* Rh [Fm-3m, no. 225], Ar(i), energetically preferred site, Ar with 4 neighboring Rh: DFT (r2SCAN) lowest of the three local vibrational mode energies of Ar (host atoms fixed) 46 meV, second-lowest of the three local vibrational mode energies of Ar (host atoms fixed) 46 meV, highest vibrational mode energy ħω of Ar (host atoms fixed) 46 meV
* Cu [Fm-3m], coherent twin boundary on (111): DFT (r2SCAN) (remark: not checked against measurements) planar fault energy 24.3 mJ/m², unrelaxed fault energy 24.5 mJ/m²
* the aqueous conversion of [Zn(C2H3N3)(H2O)5]²⁺ (octahedral, singlet, ligand bound by 1 ring N, protonated at ring N) to [Zn(C2H3N3)(H2O)4]²⁺ (trigonal bipyramidal, singlet, ligand bound by 1 ring N, protonated at ring N), balanced by liquid water; ligand, in any protonation state: 1,2,4-triazole: r2SCAN-D4/SMD//B3LYP-D4 with no outer waters (remark: not checked against measurements) standard Gibbs energy difference (products − reactants) at 25 °C 14.1 kJ mol⁻¹
* amorphous SiO2 film surface with an areal OH density of 4.1/nm², inhibitor layer of acetylacetone (enol) (bound by Hacac → C5H7O2* + H*, opening a bond of the surface), 1.45 nm² supercell: optB88-vdW//r2SCAN+rVV10 (remark: r2SCAN+rVV10 missed its lab check on layers' densities and losses; one more molecule would fit; one patch of a glass that a learned potential made; the slab has a lower form; this layer may not form) saturated surface coverage, with filling stopped when sites run out or the energy gain per further molecule is more than 0.7 eV below that of the first 1.4 molecules per nm²
* HfO2(-111) (monoclinic, fluorinated surface, 18.3 F/nm²), ligand transfer F* + HCl → Cl* + HF, which hands Cl to a top Hf atom (originally bonded to 5 F and 3 O), 1.31 nm² surface cell: r2SCAN+rVV10 (remark: the ligand ends on another atom; the starting site has a lower form; the surface is metastable, as it has a lower form) zero-point contribution to the reaction energy with reactants and products both at infinite separation 0.04 eV
* amorphous InGaZnO4, Zn atom (bonded to 4 O at 1.95 to 2.01 Å), defect-free, quenched sample 7: r2SCAN with semicore states (remark: such values missed their lab check; a learned potential made the glass) QCC C_Q for Zn-67 22.1 MHz
* Gd,Ta-codoped polar orthorhombic ZrO2 (Pca2₁) with 12.5% Gd and 12.5% Ta on the cation sites, zero external stress, random alloy modelled by one Zr24Gd4Ta4O64 SQS: DFT (LDA) (remark: not checked against measurements) average ion-clamped dielectric constant ε_∞ 5.50
* amorphous InGaZnO_x (In/Ga/Zn molar ratio 1/1/4), Ga atom (bonded to 4 O; 3.97 Å from the defect) at an O vacancy (charge 0; the missing O was bonded to 1 In, 1 Ga and 1 Zn; nearest metals Ga at 1.4 Å, Zn at 1.5 Å, In at 2.8 Å, Ga at 3.3 Å and Zn at 3.5 Å): HSE06 on r2SCAN geometries (remark: such values missed their lab check; a learned potential made the glass) NQCC C_Q for Ga-71 13.5 MHz
* Ge, Cu(Ge), defects of charge -3, ignoring scattering from mobile carriers: HSE06 (partly with r2SCAN force constants) + T-matrix and Boltzmann transport (remark: the same calculation in r2SCAN missed its lab check on dopants that give free carriers; from a small supercell, whose images affect the defect strongly) lattice contribution to the thermal conductivity at 300 K with 1 × 10¹⁷ defects per cm³ 66.4 W/m-K, lattice component of the thermal conductivity at 300 K with 1 × 10¹⁸ defects per cm³ 65.7 W/m-K, 300 K lattice thermal conductivity at a defect density of 1E19 cm-3 60.1 W/m-K, phonon thermal conductivity at 300 K and a defect density of 1 × 10²⁰ cm⁻³ 41.0 W/m-K, κ_ph (T = 300 K, n_def = 1 × 10²¹ cm⁻³) 17.8 W/m-K
* Si2Ti [Fddd, no. 70], Ni(Ti), axes labelled so that c > b > a: RPBE + defect scattering theory (remark: not checked against measurements) average residual resistivity per at.% over crystal directions, dilute limit 40.3 μΩ cm per at.%
* gaseous PHMe2, name: dimethylphosphine: ωB97X-D3(BJ) energy of zero-point vibrations 2.303 eV
* BaPtSi [P213, no. 198]: DFT (r2SCAN) lattice parameter a 6.677 Å [experiment: a = 6.624 Å (single crystal, 293 K, single-crystal X-ray diffraction)]
* In2O3 with an amorphous structure, In atom (neighbours O at 2.12, 2.18, 2.21 and 2.21 Å; H at 1.80 Å; nearest metal In at 3.26 Å; 1.8 Å from the defect) at an O vacancy holding one H (charge 0; as H on metal; the missing O was bonded to 3 In; nearest metals In at 2.1 Å, In at 2.5 Å, In at 2.5 Å, In at 3.3 Å and In at 3.6 Å): DFT (r2SCAN) (remark: not checked against measurements; a learned potential made the glass; it may ionize in a larger cell; this method's Ga and In couplings were 30 to 70% too small in two measured radicals; the isotropic part lacks core polarization; this form is never the stable one in HSE06) a_iso(¹¹⁵In) 416 MHz, smallest-magnitude principal value of the ¹¹⁵In hyperfine tensor 399 MHz, principal ¹¹⁵In hyperfine coupling constant of intermediate magnitude 400 MHz, principal value of A(¹¹⁵In) with the largest magnitude 449 MHz
* HfO2(-111) (monoclinic, fluorinated surface, 18.3 F/nm²), reaction Hf* + 4 F* + 3 C2H6(g) → Hf vacancy + HfF(C2H5)3(g) + 3 HF(g) at a top Hf atom (originally bonded to already come out onto the surface, 6.3 Å from its site, and has 6 F), restructured surface, 1.31 nm² supercell: HSE06-D3(BJ)//r2SCAN+rVV10 (remark: r2SCAN+rVV10 missed its lab check on which materials etch; the surface has many rebuilt forms, and lower ones may exist; the surface is metastable, as it has a lower form) ΔE_rxn per atom removed (overall reaction) 9.78 eV
* breaking of the Ge-Si bond in a cluster model of SiGe, GeHF2-SiH3, on reaction with F⁻ in the aqueous phase, explicit solvation by 3 further H2O, 1 mol dm⁻³ etchant, by an associative mechanism: ωB97M-V/C-PCM//B3LYP-D4 (remark: this method missed its lab check; no saddle was found, so a constrained structure stands in for it; in ωB97M-V/SMD it lies below a neighboring minimum, so is no barrier from that side) ΔG‡(TS1) vs. separated reactants (Ge–F formation, 25 °C) 39.1 kJ mol⁻¹
* pristine CoSi2(111) terminated by a complete Si–Co–Si triple layer, Ti atom (bonded to 4 Cl, and to Co and 2 Si of the surface) of intact adsorbed TiCl4, θ = 0.91 nm⁻²: PBEsol ΔSCF on r2SCAN+rVV10 geometries (remark: not checked against measurements; at best metastable, as a reacted form is lower; less sure for a transition metal in a compound) work-function-corrected Ti 2p3/2 binding energy shift vs. Ti with 4 bonded Cl neighbours in TiCl4 vapour (Φ of the adsorbate-free surface added) -4.18 eV
* HCl on the fully Si–H terminated Si(110) surface, undissociated, 0.80 molecules/nm²: RPA@PBEsol//r2SCAN+rVV10 (remark: not checked against measurements) electronic adsorption energy ΔE_ads, exothermic negative -0.08 eV
* amorphous In-Ga-Zn oxide (In:Ga:Zn = 3:1:2), O atom (bonded to 3 In and 1 Zn; 3.98 Å from the defect) at an O vacancy holding two H (charge +2; as one H on metal and a hydroxyl; the missing O was bonded to 2 In, 1 Ga and 1 Zn; nearest metals In at 2.0 Å, In at 2.2 Å, Ga at 2.2 Å, Zn at 2.9 Å and Ga at 3.4 Å): HSE06 on r2SCAN geometries (remark: such values missed their lab check; a learned potential made the glass) ¹⁷O quadrupole coupling constant (C_Q) 1.47 MHz
* polycrystalline NiAl (CsCl structure) interconnect line with a 1 nm insulating liner, aspect ratio 2, 295 K, diffuse walls, grain length = line width: r2SCAN + a Boltzmann-Landauer line model (remark: not checked against measurements; some of the line model's inputs missed their lab checks; the grain boundaries' resistance may not be converged; the grain boundaries' resistance may depend on the cell) per-length wire resistance in a 8 nm wide trench 3000 Ω/μm, per-length wire resistance in a 10 nm wide trench 1440 Ω/μm, per-length wire resistance in a 15 nm wide trench 415 Ω/μm, per-length wire resistance in a 20 nm wide trench 183 Ω/μm, per-length wire resistance in a 50 nm wide trench 17.1 Ω/μm, per-length wire resistance in a 12 nm wide trench 811 Ω/μm
* surface reaction Al(CH3)2F_ads → Al(CH3)F_ads + CH3_ads at the Al/Ir-terminated (110) surface of IrAl: harmonic transition-state theory on rev-vdW-DF2 (remark: this method missed its lab check on barriers) log10 k_fwd (s⁻¹) at 200 °C 11.4, log10 k_fwd (s⁻¹) at 300 °C 11.7, log10 k_fwd (s⁻¹) at 400 °C 12.0, lg(k_rev/s⁻¹) at 300 °C, site-normalised, unit coverages 8.6, log10 of the reactive sticking probability at 300 °C 0.0
* Ge (Fd-3m) doped with 1.85 at.% substitutional Sb (8.1×10²⁰ cm⁻³), periodic dopants in charge state q = 0, undoped lattice parameters from r2SCAN, w/o SOC, CB edge taken as E_c(L): DFT (r2SCAN) (remark: not checked against measurements) number of free electrons donated by each dopant atom 1
* an In vacancy with added 2 H near the interface of amorphous HfO2 on amorphous In3GaZn2O8, 3.2 Å into the amorphous In3GaZn2O8 from interface 1: hybrid DFT (HSE06) (remark: one site in one model; the passivant doesn't stay bonded at the defect) net spin polarization N↑ − N↓ in charge state +1 0.00 Bohr magnetons
* vapor-phase abstraction reaction of TaBr5 with hydrogen atoms producing TaBr4 and HBr: r2SCAN-D4//ωB97X-D3(BJ) (remark: the same calculation in ωB97M-V missed its lab check on activation energies; strong spin-orbit coupling is left out) 298 K activation enthalpy for the doublet channel measured from the separated-reactant asymptote -14.0 kJ mol⁻¹
* aqueous speciation reaction [As(OH)3] + H3PO4 = [As(H2PO4)(OH)2] + H2O, ligand, in any protonation state: phosphate: ωB97M-V/SMD//B3LYP-D4 with 12 explicit outer waters plus a DLPNO-CCSD(T) correction found without them (remark: not checked against measurements, and ωB97M-V/SMD's mean absolute error on binding constants is 1.8 log units; a structure keeps a stray imaginary mode) log K at 25 °C -2.4